DFT results

When hexagonal LiO [P63/mmc, no. 194] (-3% isotropic strain within the (10-10) plane) is calculated with ωB97X, the theoretical direct band gap is 10.39 eV, the E(ε) − E(0) is 11.77 meV atom⁻¹ and the mean in-plane normal stress in the tension-positive convention is -6.223 GPa. When unstrained LiO (P63/mmc) is measured, the optical gap is 3.0 eV (powder, 295 K, UV/Vis diffuse reflectance).
When ordered NbSn1.5Ge0.5 [Fdd2, no. 43] (uniaxially strained by +2.4% along [001]) is calculated with DFT (r2SCAN), the a is 5.632 Å, the lattice constant b is 18.23 Å, the lattice parameter c is 10.08 Å, the calculated density is 7.890 g/cm3, the average nearest-neighbor distance ⟨dNN⟩ is 2.804 Å and the minimum first-shell coordination distance d_min of Ge is 2.725 Å.
We ran DFT (r2SCAN) on BaSiN2O8 [C2/m, no. 12] and found that its theoretical direct band gap is 4.067 eV.
When C18H16N2S4 [P-1] is calculated with DFT (r2SCAN) (remark: doubtful), the mean electronic dielectric constant ε∞ is 4.303 and the long-wavelength index of refraction (isotropic average) is 2.074.
We ran r²SCAN-L on ordered Sn0.5Ge0.5Bi2Se4 [R3m, no. 160] and found that its strong-absorption edge at α = 10 × 10⁴ cm⁻¹ is 1.295 eV, its optical reflectivity at a wavelength of 589 nm is 42.37 %, its index of refraction at 589 nm is 4.207, its imaginary part of the refractive index at 589 nm is 1.443, its index of refraction at 193 nm is 0.832 and its imaginary part of the refractive index at 193 nm is 1.699.
When Sn8AuPt3 [R-3, no. 148] (external pressure of 4.5 GPa) is calculated with DFT (r2SCAN), the a is 9.193 Å, the lattice parameter c is 11.26 Å, the calculated density is 10.47 g/cm3, the average nearest-neighbor distance ⟨dNN⟩ is 2.661 Å, the minimum first-shell coordination distance d_min of Pt is 2.644 Å and the maximum first-shell bond length around platinum is 2.684 Å.
When GaAlPd5Ag [I4mm, no. 107] is calculated with SCAN, the average DOS within approximately ±0.2 eV of the Fermi level is 0.363 states/eV per atom.
When Ni3Li2As [R-3m, no. 166] is calculated with AM05 (remark: doubtful: it includes the strain energy of another functional's geometry), the ΔHf is -0.23 eV atom⁻¹.
We ran DFT-PBEsol on CdPb5SeTe5 [P3m1, no. 156] and found that its V/N is 31.4 Å³ per atom.
When CoCuS2 [P63/mmc, no. 194] is calculated with M06, the theoretical E_gap is 1.92 eV.
We ran DFT (r2SCAN) on ordered Ta0.75Nb0.25N [Imm2, no. 44] (+1% biaxial (010) strain at constant perpendicular cell length) and found that its average DOS within approximately ±0.2 eV of the Fermi level is 0.034 states/eV per atom, its E(ε) − E(0) is 5.688 meV atom⁻¹ and its mean in-plane normal stress in the tension-positive convention is 8.327 GPa.
When C2H6Se6 [P21/c] is calculated with HSE06+D3(BJ), the theoretical direct band gap is 0.971 eV.